DFT-HSE06 predicts that Zn₂BeHgS₂Se₂ (No. 3) has a lowest zone-centre optic mode frequency (negative when imaginary) of 49.84 1/cm.
GW (G0W0@HSE06) predicts that beta-GaSe (at 0.5 GPa) has a theoretical energy band gap of 2.2 eV. In the lab, GaSe (P63/mmc) at ambient pressure shows a band gap of 1.94 eV (photoconductivity onset).
TPSS predicts that ordered AlAs₀.₂₅Sb₀.₇₅ (No. 115) has an E_f of -0.2 eV atom⁻¹.
DFT-HSE06 gives GaRbGeBrCl₅ (No. 1) a theoretical energy band gap of 3.8 eV.
DFT-PBEsol predicts that rock-salt SnTe (No. 225) (-1.5% uniaxial strain along [001]) has a density of 6.692 g/cm3, a mean distance to the closest neighbouring atom of 3.095 Å, a shortest Te nearest-neighbour distance of 3.095 Å, a longest Te–X distance (X = first-shell neighbor) of 3.142 Å and a mean transverse strain ε_trans of 0.002 %. As measured, unstrained SnTe (Fm-3m) has a density of 6.5 g/cm³.
r2SCAN+SOC predicts that InCu₂Ba₂ (No. 71) has a theoretical energy band gap of 0.0 eV.
r2SCAN+rVV10 predicts that Ge₂S₂SeTe (No. 156) (on the lattice of Sn2S2SeTe) has a density of electronic states g(E) within roughly 0.2 eV on either side of the Fermi level of 0.311 states/eV per atom.
DFT-PBEsol gives In₂Te₅ (No. 87) (-3% biaxial strain in the (001) plane) a lowest zone-centre optic mode frequency (negative when imaginary) of 36.45 1/cm.
rigid-ion Morse (force field) predicts that Li2BaTiO4 (I-42m) (remark: without LO-TO splitting) has a maximum zone-center phonon frequency (no LO-TO splitting) of 739 1/cm.
DFT-PBEsol predicts that PbZrSr₂O₆ (No. 14) has a polycrystalline shear modulus in the Voigt-Reuss-Hill approximation of 69.89 GPa, a polycrystalline Young's modulus (Hill) of 179.9 GPa, an ω_max(Γ) of the simulation cell of 694.6 1/cm, an E_mix (ref. SrZrO₃ and SrPbO₃, both Pnma) of 1.090 meV atom⁻¹, a Poisson's ratio (Voigt–Reuss–Hill average) of 0.287 and a longitudinal wave velocity of the polycrystalline aggregate of 5.904 km s⁻¹.
DFT-r2SCAN predicts that ordered In₀.₂Al₀.₈P (No. 8) has an average bond length from P to its 4 closest atoms of 2.409 Å.
MACE-MPA-0 (machine-learned potential) predicts that Ga₄Ta₂Zr (No. 139) has a lowest zone-centre optic mode frequency (negative when imaginary) of 50.39 1/cm.
r2SCAN+SOC predicts that Na₂CsSbSe₂S₂ (No. 42) has a hole conductivity effective mass (directional harmonic mean) of 1.691 mₑ and an E_mix (ref. CsNa₂SbSe₄ and CsNa₂SbS₄, both I4̄2m) of 0.242 meV atom⁻¹.
DFT-PBEsol gives KRbH₂Cl₄ (No. 97) a volume of 25 A^3/atom.
PET-OMAD-S (machine-learned potential) gives CaZnGa2Al (I-4m2) a second-order elastic constant C44 of 42.07 GPa, a Poisson's ratio (Voigt–Reuss–Hill average) of 0.245, a longitudinal wave velocity of the polycrystalline aggregate of 4.808 km s⁻¹, a transverse elastic wave velocity in the polycrystal of 2.795 km s⁻¹ and a Debye characteristic temperature from elastic data of 347.2 K.
PET-OMAD-S+D3(BJ) (machine-learned potential) gives TeO₂ (No. 5) (-3% biaxial strain in the (100) plane) (remark: doubtful: it relaxed to a cell whose proportions differ from the given one's by over 8%) a strain energy Es of 7.263 meV atom⁻¹ and a mean in-plane normal stress in the tension-positive convention of -2.802 GPa.
PET-OMat-S (machine-learned potential) gives In₂Co₃W (No. 123) a polycrystalline shear modulus in the Voigt-Reuss-Hill approximation of 46.02 GPa, a polycrystalline Young's modulus (Hill) of 124.8 GPa, a second-order elastic constant C11 of 183.1 GPa, a second-order elastic constant C12 of 99.69 GPa, a second-order elastic constant C13 of 145.2 GPa and a second-order elastic constant C33 of 189.6 GPa.
DFT-HSE06 predicts that MgHfB₄ (No. 191) (2 + 2 superlattice) has a density of electronic states g(E) within roughly 0.4 eV on either side of the Fermi level of 0.114 states/eV per atom.
DFT-HSE06 predicts that Cu₂RuNb (No. 123) has a theoretical energy band gap of 0.0 eV.
SevenNet-l3i5 (machine-learned potential) gives VYSe₄ (No. 88) a volume of 25 A^3/atom.
DFT-HSE06 predicts that Rb2ThAu2Se4 (C2/m) has a theoretical min. direct gap of 1.667 eV.
HSE06+D3 predicts that ZrHfS₃Se (No. 6) (-2% uniaxial strain along [001]) has a theoretical energy band gap of 1.4 eV.
DFT-PBEsol predicts that ZnCu₂Ni (No. 225) has a volume of 11 A^3/atom. In the lab, ZnCu2Ni (P4/mmm) shows a volume of 12.01 Å³/atom (diffraction).
M08-HX predicts that SnBa₃Te₄ (No. 221) has a theoretical energy band gap of 3.9 eV.